Pressure slope of the gap, by material and method

### 3C-SiC (F-43m)
| source | value | notes |
|---|---|---|
| r2SCAN | -2.9 meV/GPa | calculated |
| expt. | -4 meV/GPa | 3C, indirect gap, initial slope at zero pressure, corrected for TO(X) phonon shift, optical absorption |
| expt. | -3.4 meV/GPa | 3C, from re-analysis of measured pressure data |

### chalcopyrite ZnSiAs2 (I-42d)
| source | value | notes |
|---|---|---|
| r2SCAN | -24.9 meV/GPa | calculated |
| expt. | 16 meV/GPa | 300 K, absorption |

### KI (Fm-3m)
| source | value | notes |
|---|---|---|
| r2SCAN+rVV10 | 193 meV/GPa | calculated |
| expt. | 171 meV/GPa | NaCl structure, from shift of lowest exciton absorption peak, up to 3 kbar, UV absorption under pressure |

### wakefieldite (YVO4)
| source | value | notes |
|---|---|---|
| r2SCAN | 7.1 meV/GPa | calculated |
| expt. | 18.7 meV/GPa | by optical absorption, on a single crystal |

### trigonal Te
| source | value | notes |
|---|---|---|
| r2SCAN+rVV10 | -153 meV/GPa | calculated |
| expt. | -201 meV/GPa | direct, from exponential fit to pressure dependence, photoconductivity |
| expt. | -190 meV/GPa | - |

### cubic ZnS
| source | value | notes |
|---|---|---|
| r2SCAN | 58.7 meV/GPa | calculated |
| expt. | 57 meV/GPa | β |

### CdSiP2 (I-42d)
| source | value | notes |
|---|---|---|
| r2SCAN | -28.6 meV/GPa | calculated |
| expt. | -7 meV/GPa | chalcopyrite, pseudodirect gap, absorption |

### AlSb (F-43m)
| source | value | notes |
|---|---|---|
| r2SCAN+rVV10 | -23.4 meV/GPa | calculated |
| expt. | -16 meV/GPa | (100) minimum |
| expt. | -15 meV/GPa | indirect gap, Gamma-X |